evGW0@r²SCAN gives SrYF5 (P4/mmm, #123) (on the lattice of SrLaF5) a calculated smallest direct gap of 9.918 eV. AM05 predicts that Sn2BO3Br (P321) (on the lattice of Pb2BO3Br) has a calculated smallest direct gap of 2.895 eV. DD-r²SCANH predicts that MgSnC2N4 (R-3m) has a calculated smallest direct gap of 3.377 eV. HSE12+SOC predicts that BaAgCuSe2 (Cmme, #67) has a calculated smallest direct gap of 2.585 eV and a hole mass (harmonic mean over directions) of 0.478 m_e. evGW0@r²SCAN gives dicalcium stannate (Ca2SnO4) (I4/mmm, #139) a calculated smallest direct gap of 5.668 eV. When Ca2SnO4 (Pbam) is measured, the band gap is 5.05 eV. TASK predicts that ZrPtS4 (P2/m, #10) (-1% uniaxial strain along [001]) has a calculated smallest direct gap of 1.364 eV. hybrid DFT (HSE06) predicts that In2Ga4AlP7 (R3m, #160) has a calculated smallest direct gap of 2.061 eV. B3PW91 gives ZrPt2S6 (C2/m, #12) a calculated smallest direct gap of 2.296 eV. DFT (r2SCAN) gives Al7Sb5As2 (R3m) (+1% biaxial strain in the (0001) plane) a calculated smallest direct gap of 0.790 eV. hybrid DFT (HSE06) gives AgAl2S3I (Cm) a calculated smallest direct gap of 2.916 eV. MVS gives CuAl5Se8 (F-43m) (on the lattice of CuCr5Se8) a calculated smallest direct gap of 1.659 eV. vdW-DF-cx predicts that yttrium oxytelluride (Y2O2Te) (I4/mmm, #139) (-1% biaxial strain in the (110) plane) has a calculated smallest direct gap of 2.250 eV. HSEsol gives M'-lutetium orthotantalate (P2/c, #13) (+2% biaxial strain in the (100) plane, other dimensions held) a calculated smallest direct gap of 5.947 eV. DFT (PBEsol) gives CaInCl3 (R3m, #160) a calculated smallest direct gap of 3.746 eV. hybrid DFT (HSE06) predicts that CaTiSiGeO7 (P1, #1) has a calculated smallest direct gap of 4.972 eV. GW (G0W0@PBEsol) gives WSe2 (P-6m2) (at 2 GPa) a calculated smallest direct gap of 2.222 eV. In experiments on WSe2 (P63/mmc) at ambient pressure, the smallest direct gap is 1.69 eV (0 K, reflectance of the A exciton). HLE16 predicts that Cu2ZnSnS2Se2 (P1, #1) has a calculated smallest direct gap of 0.819 eV. r²SCAN+D3(BJ) gives C6H6N4O2 (P-1, #2) (+1.5% biaxial strain in the (001) plane) a calculated smallest direct gap of 2.813 eV. hybrid DFT (HSE06) gives Cs5KSb2 (P-6m2) (on the lattice of Cs5KBi2) a calculated smallest direct gap of 0.750 eV. r²SCAN+D4 gives In2TeS4 (C2/m, #12) a calculated smallest direct gap of 1.423 eV. r²SCAN0 predicts that AlGeTaO6 (P4_2nm, #102) (+3% uniaxial strain along [001], other dimensions held) has a calculated smallest direct gap of 4.684 eV. HSEsol gives CaSnBi2O8 (Cmmm, #65) a calculated smallest direct gap of 0.843 eV. hybrid DFT (HSE06) predicts that chalcopyrite copper thiogallate has a calculated smallest direct gap of 2.197 eV and a hole mass (harmonic mean over directions) of 0.504 m_e. When it is measured, the band gap is 2.4 eV and the hole mass is 0.69 m_e (chalcopyrite). HSE06+D3(BJ) gives C2HgN2O2 (Cmce) a calculated smallest direct gap of 5.035 eV. In the lab, it shows an optical gap of 4.4 eV (optical measurement). DFT (PBEsol) predicts that germanium oxide (GeO2) (C2/m, #12) has a calculated smallest direct gap of 2.233 eV. Experiment gives GeO2 (rutile, P42/mnm) a band gap of 4.6 eV (single crystal, spectroscopic ellipsometry). hybrid DFT (HSE06) gives CaNiF6 (R-3) a calculated smallest direct gap of 4.403 eV and a median energy of the optical transitions of 7.002 eV. DFT (PBEsol) predicts that SBN50 (BaSrNb4O12) (P2/m, #10) (+2.4% biaxial strain in the (100) plane) has a calculated smallest direct gap of 2.952 eV. Experimentally, unstrained Ba0.5Sr0.5Nb2O6 (alloy, P4bm) has a smallest direct gap of 4.4 eV (photoelectrolysis quantum efficiency). hybrid DFT (HSE06) gives Ga2Se2Te (I4_1md, #109) (-0.75% biaxial strain in the (001) plane) a calculated smallest direct gap of 2.681 eV, a hole mass (harmonic mean over directions) of 0.475 m_e, an energy relative to the unstrained cell of 0.474 meV/atom and a mean in-plane stress, positive in tension of -0.486 GPa. HSE06+D3(BJ) predicts that dithallium oxide (Tl2O) (R-3m, #166) has a calculated smallest direct gap of 1.199 eV. HSE06+D3 gives Bi4Te4SeS (P2/m) a calculated smallest direct gap of 0.718 eV. hybrid DFT (HSE06) gives Sr2CaSe3 (Cmcm, #63) (+3.38% shear strain between [001] and [010]) a calculated smallest direct gap of 2.746 eV, a hole mass (harmonic mean over directions) of 0.387 m_e, an energy relative to the unstrained cell of 2.305 meV/atom and a shear stress of 0.739 GPa. vdW-DF3-opt2 predicts that GaAlSTeSe (P1, #1) has a calculated smallest direct gap of 1.787 eV.